Calculated properties

When Y6SiGe5 [C2, No. 5] (on the lattice of Zr6SiGe5) is calculated with GAM, the average DOS within approximately ±0.4 eV of the Fermi level is 0.610 states/eV per atom.

We ran HSE06 on Ag3AsO4 [P-43n] (at 2 GPa) (remark: doubtful) and found that its calculated Eg^dir is 1.314 eV. Measurements on Ag3AsO4 (P-43n) at ambient pressure find a band gap of 1.55 eV (powder, diffuse reflectance).

When Mg4FeHf [F-43m, No. 216] is calculated with SevenNet-l3i5 (machine-learned potential) (remark: not the ground state), the atomic volume is 20.2 A^3/atom.

We ran HSE06 on ordered MnHgS0.5Te1.5 [R3m, No. 160] (remark: not the ground state) and found that its calculated bandgap is 0.00 eV.

We ran r2SCAN on CaNa2SiSe4 [I-42m, No. 121] and found that its conduction-band effective mass is 0.26 m_e.

When wurtzite LiBr (at 3 GPa) is calculated with PET-OMat-S (machine-learned potential), the atomic volume is 22.7 A^3/atom. As measured, LiBr (Fm-3m) at ambient pressure has a volume of 20.81 Å³/atom (diffraction).

We ran r2SCAN on Mg3PN3 [P63/mmc, No. 194] and found that its bulk elastic modulus is 106 GPa.

We ran HSE06 on Co4Sc5Sb [P4/mmm, No. 123] (remark: doubtful: it relaxed to a cell whose proportions differ from the given one's by over 8%) and found that its average DOS within approximately ±0.2 eV of the Fermi level is 0.309 states/eV per atom, its spin polarization near the Fermi level is 15.19 % and its maximum atom-resolved spin moment is 1.748 μB.

When Sc2YS3 [P-3m1, No. 164] is calculated with r2SCAN, the atomic volume is 18.9 A^3/atom.

When A15 PdV3 [Pm-3n, No. 223] (+3.6% shear strain between [110] and [001]) is calculated with r2SCAN, the average nearest-neighbour interatomic distance is 2.457 Å, the shortest V–X distance (X in the first shell) is 2.391 Å and the longest V bond length in the first coordination shell is 2.992 Å.

When NbTiN [P4/nmm, No. 129] is calculated with PBEsol, the average DOS within approximately ±0.2 eV of the Fermi level is 0.522 states/eV per atom, the GH is 84.97 GPa, the Young's modulus E in the Hill approximation is 227.4 GPa, the elastic stiffness c11 is 357.5 GPa, the elastic stiffness c12 is 202.2 GPa and the elastic stiffness c13 is 153.1 GPa.

We ran HSE06 on AlPt12Fe3 [P4/mmm, No. 123] (+1.5% biaxial strain in the (001) plane) (remark: doubtful) and found that its E(ε) − E(0) is 6.008 meV atom⁻¹ and its direction-averaged in-plane stress σip (positive for tension) is 4.280 GPa.

We ran PET-OMat-S (machine-learned potential) on Fe7Hf2 [C2/m, No. 12] (+3.38% shear strain between [100] and [010]) and found that its E(ε) − E(0) is 2.513 meV atom⁻¹ and its shear stress is 1.815 GPa.

When ordered AlP0.5As0.5 [Pmn21, No. 31] (-1.2% uniaxial strain along [010]) is calculated with PBEsol (remark: without LO-TO splitting), the highest optical phonon frequency at Γ is 444 cm^-1.

When WSnPtS6 [P3m1] is calculated with r2SCAN+rVV10, the formation energy per atom is -0.52 eV/atom.

When Al3Co4Si [P4/mmm, No. 123] is calculated with r2SCAN, the bulk elastic modulus is 201 GPa.